Computed values

Within GGA-PBEsol, WTi₃N₄ (space group No. 164) is found to have a DOS near E_F (about ±0.2 eV) of 0.402 states/eV per atom.

Experiment gives unstrained CsSnCl1.5Br1.5 (alloy, Pm-3m) a band gap of 2.26 eV (diffuse reflectance). Within GGA-PBE, Cs₂Sn₂Cl₃Br₃ (space group No. 99) (under uniaxial strain of -0.8% in the [100] direction) is found to have a calculated band gap of 0.65 eV.

When unstrained CoFe (Pm-3m) is measured, the saturation moment per atom is 2.5 μB (0 K). Within GGA-PBEsol, CoFe (space group No. 65) (-3% biaxial strain parallel to (001)) is found to have a net magnetic moment μ of 2.11 μB per atom.

Within r²SCAN, Mg3Ni3VO8 (space group C2/m) is found to have a maximum local spin moment of 1.670 μ_B.

Hf₂GeO₆ (space group No. 164) was studied in MACE-MPA-0 (machine-learned potential), where its polycrystalline shear modulus in the Voigt-Reuss-Hill approximation equals 94.89 GPa, its E_Hill equals 250.5 GPa, its single-crystal elastic constant C11 equals 362.9 GPa, its single-crystal elastic constant C12 equals 158.5 GPa, its single-crystal elastic constant C13 equals 192.7 GPa and its single-crystal elastic constant C33 equals 281.5 GPa.

Within LAK, InAl₂As₃ (space group No. 119) (remark: doubtful: it includes the strain energy of another functional's geometry) is found to have an E_form of -0.51 eV/atom.

alpha-Ti (space group P63/mmc) (+0.5% uniaxial strain along [1-100]) was studied in GFN1-xTB (tight binding) (remark: without LO-TO splitting), where its highest Γ-point phonon frequency equals 307 cm-1.

Experimentally, Sb2S3 (Pnma) has a volume of 24.16 Å³/atom (diffraction). Within PBE+D3(BJ), Sb₂S₃ (space group No. 12) is found to have a volume per atom of 23.8 Å³ per atom.

Sr₃ZrHfTiO₉ (space group No. 38) was studied in r²SCAN, where its largest Ti–ligand distance in the first coordination shell equals 2.032 Å.

FeIr₃ (space group No. 221) was studied in GGA-PBEsol, where its volume per atom equals 13.1 Å³ per atom.

SrFeNO₂ (space group No. 123) was studied in r²SCAN, where its net magnetic moment μ equals 0.54 μB per atom.

In experiments on ZrSiTe (P4/nmm), a = 3.69, c = 9.496 Å (tetragonal, single crystal) and the density is 6.309 g/cm³ (tetragonal, X-ray density from lattice parameters). ZrSiTe (space group P4/nmm) was studied in PBE+D3(BJ), where its a equals 3.715 Å, its unit-cell parameter c equals 8.916 Å, its mass per unit volume equals 6.664 g/cm3 and its average nearest-neighbor distance ⟨d_NN⟩ equals 2.774 Å.

Within GGA-PBEsol, Ti2PdZn (space group P4/mmm) is found to have an E_form of -0.35 eV/atom.

Within GGA-PBE, a sheet of SnGeSe2 (-1% uniaxial strain along a shortest lattice vector) (remark: doubtful) is found to have a CBM depth below vacuum of 3.75 eV.

Al₂PAs (space group No. 160) was studied in PBE+D3(BJ), where its calculated band gap equals 1.37 eV.

In4P3As (space group Amm2) (-1% uniaxial strain along [001]) was studied in GGA-PBEsol, where its volume per atom equals 26.0 Å³ per atom.